Calculated properties

## indium sulfide (space group R-3m)
r2SCAN+D3(BJ) results
density: 4.832 g/cm^3
average nearest-neighbor distance: 2.572 Å
lattice constant a: 3.800 Å
lattice parameter c: 26.86 Å
mean distance between the S site and its first-shell neighbors: 2.667 Å
lab value: In2S3 (β, I41/amd): density 4.63 g/cm³ (300 K)

## AlMnLu$_{2}$O$_{6}$ (space group P4/mmm)
LDA results
density: 9.173 g/cm^3
average nearest-neighbor distance: 1.957 Å
lattice constant a: 3.620 Å
lattice parameter c: 7.292 Å
avg. NN distance at the Lu site (12 neighbors): 2.566 Å

## Cu2ScN2I (space group I-4m2)
PBE results
density: 6.152 g/cm^3
average nearest-neighbor distance: 2.190 Å
lattice constant a: 4.044 Å
lattice parameter c: 10.79 Å
avg. NN distance at the Sc site (4 neighbors): 2.139 Å

## wurtzite CdTe (space group P63mc)
PBEsol results
density: 5.821 g/cm^3
average nearest-neighbor distance: 2.811 Å
lattice constant a: 4.586 Å
lattice parameter c: 7.520 Å
avg. NN distance at the Te site (4 neighbors): 2.812 Å
lab value: density 5.9 g/cm³ (wurtzite, 300 K), a = 4.58, c = 7.5 Å (wurtzite)

## lithium aluminate (space group P6$_{3}$/mmc)
PBEsol results
density: 2.798 g/cm^3
average nearest-neighbor distance: 1.799 Å
lattice constant a: 2.871 Å
lattice parameter c: 10.96 Å
avg. NN distance at the Li site (2 neighbors): 1.757 Å
lab value: LiAlO2 (γ, P41212): density 2.55 g/cm³

## cubic Laves phase Pd$_{2}$Sr (space group Fd-3m)
PBEsol results
density: 8.474 g/cm^3
average nearest-neighbor distance: 2.909 Å
lattice constant a: 7.781 Å
avg. NN distance at the Sr site (16 neighbors): 3.262 Å
lab value: density 8.474 g/cm³ (Cu2Mg type (C15)), a = 7.81 Å (MgCu2 type)

## rock-salt TiN (space group Fm-3m), +1% biaxial strain in the (110) plane
PBEsol results
density: 5.455 g/cm^3
average nearest-neighbor distance: 2.106 Å
minimum first-shell distance around N: 2.106 Å
largest N–ligand distance in the first coordination shell: 2.123 Å
relative change in the (110) interplanar spacing: -0.604 %
lab value: unstrained TiN (cubic, Fm-3m): density 5.44 g/cm³ (theoretical (X-ray) density)

## HfSr$_{2}$GeO$_{6}$ (space group Fm-3m)
PBE results
density: 6.807 g/cm^3
average nearest-neighbor distance: 2.117 Å
lattice constant a: 7.988 Å
avg. NN distance at the Ge site (6 neighbors): 1.921 Å

## CuPt-ordered In$_{0.5}$Al$_{0.5}$P (space group R3m)
PBEsol results
density: 3.708 g/cm^3
average nearest-neighbor distance: 2.408 Å
lattice constant a: 4.010 Å
lattice parameter c: 19.66 Å
avg. NN distance at the P site (4 neighbors): 2.458 Å

## chalcopyrite BeGeAs$_{2}$
r²SCAN results
density: 4.850 g/cm^3
average nearest-neighbor distance: 2.303 Å
lattice constant a: 5.404 Å
lattice parameter c: 10.86 Å
avg. NN distance at the Be site (4 neighbors): 2.259 Å

## TiSiCSn (space group Pmm2)
rev-vdW-DF2 results
density: 4.940 g/cm^3
average nearest-neighbor distance: 2.145 Å
lattice constant a: 3.042 Å
lattice constant b: 3.187 Å
lattice parameter c: 7.166 Å
avg. NN distance at the Ti site (6 neighbors): 2.867 Å

## Pb2ScNbO6 (space group Amm2)
PBEsol results
density: 7.884 g/cm^3
average nearest-neighbor distance: 2.033 Å
lattice constant a: 8.031 Å
lattice constant b: 5.782 Å
lattice parameter c: 5.880 Å
avg. NN distance at the Sc site (6 neighbors): 2.088 Å

## WTiS2Se2 (space group P3m1)
PBE+D3(BJ) results
density: 6.579 g/cm^3
average nearest-neighbor distance: 2.453 Å
lattice constant a: 3.285 Å
lattice parameter c: 12.26 Å
avg. NN distance at the Ti site (6 neighbors): 2.471 Å

## ordered BaZr$_{0.5}$Ti$_{0.5}$O$_{3}$ (space group P4mm), initial space group Cm
PBEsol results
density: 6.130 g/cm^3
average nearest-neighbor distance: 2.139 Å
lattice constant a: 5.747 Å
lattice parameter c: 4.180 Å
shortest Ti–X distance (X any atom): 1.809 Å

## BiSn$_{2}$ScO$_{6}$ (space group Amm2)
r²SCAN results
density: 6.540 g/cm^3
average nearest-neighbor distance: 2.074 Å
lattice constant a: 8.261 Å
lattice constant b: 5.986 Å
lattice parameter c: 6.032 Å
avg. NN distance at the Sn site (3 neighbors): 2.226 Å

## CaZnO2 (space group Cm)
PBE results
density: 3.940 g/cm^3
average nearest-neighbor distance: 2.052 Å
lattice constant a: 11.74 Å
lattice constant b: 3.590 Å
lattice parameter c: 6.451 Å
conventional-cell β: 121.5 °

## Nb2MnFe (space group P4/mmm)
PBE results
density: 8.552 g/cm^3
average nearest-neighbor distance: 2.652 Å
lattice constant a: 3.069 Å
lattice parameter c: 6.115 Å
avg. NN distance at the Nb site (8 neighbors): 2.654 Å

## zinc metasilicate (space group Ibam), C2/c symmetry prior to optimization
PBE results
density: 3.268 g/cm^3
average nearest-neighbor distance: 1.700 Å
lattice constant a: 9.453 Å
lattice constant b: 11.01 Å
lattice parameter c: 5.526 Å
shortest Zn–X distance (X any atom): 1.959 Å
lab value: ZnSiO3 (ilmenite, R-3): density 5.253 g/cm³ (X-ray density, powder X-ray diffraction)

## CaLiHGeO$_{4}$ (space group P2$_{1}$)
PBEsol results
density: 3.386 g/cm^3
average nearest-neighbor distance: 1.631 Å
lattice constant a: 5.418 Å
lattice constant b: 6.677 Å
lattice parameter c: 5.422 Å
conventional-cell β: 112.6 °

## tin carbide (space group P-6m2)
r²SCAN results
density: 7.532 g/cm^3
average nearest-neighbor distance: 2.440 Å
lattice constant a: 3.318 Å
lattice parameter c: 3.023 Å
shortest Sn–X distance (X any atom): 2.440 Å

## potassium niobate (space group R-3)
PBEsol results
density: 3.979 g/cm^3
average nearest-neighbor distance: 2.056 Å
lattice constant a: 5.438 Å
lattice parameter c: 17.60 Å
avg. NN distance at the K site (6 neighbors): 2.709 Å
lab value: KNbO3 (orthorhombic, Amm2): density 4.617 g/cm³

## CdSrPCl (space group Pmm2)
PBE results
density: 4.059 g/cm^3
average nearest-neighbor distance: 2.698 Å
lattice constant a: 4.781 Å
lattice constant b: 5.168 Å
lattice parameter c: 4.412 Å
avg. NN distance at the Sr site (2 neighbors): 2.756 Å

## Ce3In (space group Pm-3m), -0.75% biaxial strain in the (110) plane
PBEsol results
density: 8.681 g/cm^3
average nearest-neighbor distance: 3.295 Å
minimum first-shell distance around In: 3.295 Å
largest In–ligand distance in the first coordination shell: 3.333 Å
relative change in the (110) interplanar spacing: 0.397 %

## ordered WS$_{1.5}$Se$_{0.5}$ (space group P2$_{1}$/m)
r2SCAN+D3(BJ) results
density: 8.052 g/cm^3
average nearest-neighbor distance: 2.424 Å
lattice constant a: 5.539 Å
lattice constant b: 3.201 Å
lattice parameter c: 12.63 Å
conventional-cell β: 90.41 °

## InLiCs$_{2}$Cl$_{4}$ (space group P4mm)
PBEsol results
density: 3.223 g/cm^3
average nearest-neighbor distance: 2.866 Å
lattice constant a: 4.887 Å
lattice parameter c: 11.42 Å
avg. NN distance at the In site (5 neighbors): 3.059 Å

## CsS2 (space group I4/mmm)
PBEsol results
density: 3.295 g/cm^3
average nearest-neighbor distance: 2.421 Å
lattice constant a: 4.818 Å
lattice parameter c: 8.556 Å
mean distance between the S site and its first-shell neighbors: 1.989 Å

## IrLaGe$_{3}$ (space group I4mm)
PBE results
density: 8.957 g/cm^3
average nearest-neighbor distance: 2.610 Å
lattice constant a: 4.470 Å
lattice parameter c: 10.19 Å
mean distance between the Ge site and its first-shell neighbors: 2.643 Å
lab value: a = 4.434 Å (single crystal, 300 K, single-crystal X-ray diffraction)

## defect chalcopyrite Al$_{2}$CdTe$_{4}$
PBE results
density: 4.783 g/cm^3
average nearest-neighbor distance: 2.687 Å
lattice constant a: 6.272 Å
lattice parameter c: 11.95 Å
avg. NN distance at the Al site (4 neighbors): 2.659 Å
lab value: density 5.1 g/cm³ (defect chalcopyrite (uncertain)), a = 6.011, c = 12.21 Å (defect chalcopyrite, 298 K, structure uncertain)

## TaGa (space group P4/mmm)
PBE results
density: 12.47 g/cm^3
average nearest-neighbor distance: 2.845 Å
lattice constant a: 2.845 Å
lattice parameter c: 4.124 Å
avg. NN distance at the Ta site (12 neighbors): 2.869 Å

## Ga$_{3}$P$_{2}$N (space group Cmc2$_{1}$)
PBEsol results
density: 4.732 g/cm^3
average nearest-neighbor distance: 2.096 Å
lattice constant a: 10.86 Å
lattice constant b: 6.236 Å
lattice parameter c: 5.907 Å
mean distance between the Ga site and its first-shell neighbors: 1.980 Å

## WTiNbSi$_{6}$ (space group P2)
r²SCAN results
density: 6.533 g/cm^3
average nearest-neighbor distance: 2.532 Å
lattice constant a: 4.708 Å
lattice constant b: 6.501 Å
lattice parameter c: 4.718 Å
conventional-cell β: 119.8 °

## VBaSe$_{3}$ (space group P6$_{3}$/mmc), (0001)-layered antiferromagnetic order
PBEsol results
density: 5.969 g/cm^3
average nearest-neighbor distance: 2.684 Å